Calculated properties

| crystal | space group | system | expt. | theory | remark | theoretical Eg (direct) [eV] |
|---|---|---|---|---|---|---|
| MgAl2O4 | Imma | +2.4% biaxial strain in the (010) plane | - | PBE0@PBE | - | 6.742 |
| CaSnO3 | Pm-3m | on the lattice of PbSnO3 | - | HSE06@PBE | - | 3.378 |
| HfSSe | P3m1 | - | - | DFT-HSE06 | - | 2.418 |
| Ag2HBr | P4/nmm | - | - | DFT-PBE | - | 1.255 |
| BN | Fmm2 | - | BN (hexagonal (h-BN), P63/mmc): smallest direct gap 6.45 eV (film, doped, 300 K, photocurrent excitation spectroscopy) | HSE06@PBE | - | 5.901 |
| chalcopyrite-type ZnGeP2 | - | +0.5% uniaxial strain along [001] | unstrained ZnGeP2 (chalcopyrite, I-42d): smallest direct gap 2.37 eV (300 K, A transition, pseudodirect material) | DFT-PBEsol | - | 1.308 |
| tetragonal GeO2 | - | +0.8% uniaxial strain along [100] | unstrained GeO2 (rutile, P42/mnm): band gap 4.68 eV | GW (G0W0 from PBE) | - | 3.029 |
| BiSBr | - | two-dimensional crystal, -1.5% biaxial strain in its plane | - | HSEsol | doubtful: the k-points may have missed a band edge, or a crossing of bands | 2.621 |
| GaYN2 | Pmc21 | - | - | SCAN | - | 1.625 |
| In4Al2P3As3 | Pmm2 | - | - | r2SCAN+D3(BJ) | - | 1.188 |
| berlinite-type GaPO4 | - | +2% biaxial strain in the (0001) plane, other dimensions held | unstrained GaPO4 (P3121): band gap 7.1 eV | HSE06@PBE | - | 6.337 |
| InTaO4 | Cmmm | -2% biaxial strain in the (100) plane | - | DFT-r2SCAN | - | 2.903 |
| rock-salt RbF | Fm-3m | - | band gap 10.4 eV | HSEsol+SOC | - | 7.710 |
| YAlPAs | R3m | on the lattice of InAlPAs | - | HSE06@PBE | - | 2.564 |
| SnWO5 | Pm | +0.75% biaxial strain in the (010) plane | - | PBE0@PBE | - | 3.636 |
| MgTiO3 | C2/m | +3% biaxial strain in the (001) plane, other dimensions held | unstrained MgTiO3 (R-3): band gap 3.7 eV (298 K) | rSCAN | - | 3.211 |
| MgZn5S6 | P3m1 | - | - | DFT-PBE | - | 2.111 |
| K4ZnBiAs | R3m | -1% biaxial strain in the (10-10) plane | - | HSE06@PBE | - | 1.020 |
| hexagonal LiO | - | -0.75% biaxial strain in the (0001) plane | unstrained LiO (P63/mmc): optical gap 3.0 eV (powder, 295 K, UV/Vis diffuse reflectance) | PBE0@PBE | - | 5.202 |
| SnSiO4 | Cmmm | -1.5% biaxial strain in the (001) plane | - | GW (G0W0 from PBE) | - | 4.487 |
| Sr2TiN2Br2 | I4/mmm | - | - | DFT-HSE06 | - | 1.377 |
| InGaN2 | P3m1 | at 6 GPa | In0.5Ga0.5N (alloy, wurtzite, P63mc): band gap 1.75 eV (film, 295 K, optical absorption) | DFT (LDA) | - | 0.561 |
| cubic KTaO3 | - | +2% biaxial strain in the (001) plane | unstrained KTaO3 (Pm-3m): smallest direct gap 4.35 eV (single crystal, spectroscopic ellipsometry) | PBE0 | - | 4.681 |
| Mo2SSe3 | - | two-dimensional crystal | - | DFT (LDA) | - | 1.474 |
| alpha-LiH2N | I-4 | -1.5% biaxial strain in the (110) plane | - | DFT-r2SCAN | - | 4.145 |
| rock-salt BaS | Fm-3m | -2% uniaxial strain along [001] | unstrained BaS (NaCl type, Fm-3m): smallest direct gap 3.94 eV (single crystal, 2 K, direct gap at X point) | GW (G0W0 from PBE) | - | 3.422 |
| CrO3 | Ama2 | - | optical gap 2.0 eV | r2SCANh | - | 3.084 |
| Li4SrS2Br2 | P4/mmm | - | - | HSE06@PBE | - | 3.829 |
| YLuO3 | R-3c | - | - | HSE06+D3(BJ)-ATM | - | 4.925 |
| In3GaSe2S2 | P3m1 | at 1.5 GPa | - | DFT (LDA) | - | 0.402 |
| SnGeO4 | I-4m2 | +1.2% uniaxial strain along [001] | - | HSE06@PBE | - | 3.102 |
| SiGe | Cm | - | - | HSE06@PBE | - | 1.055 |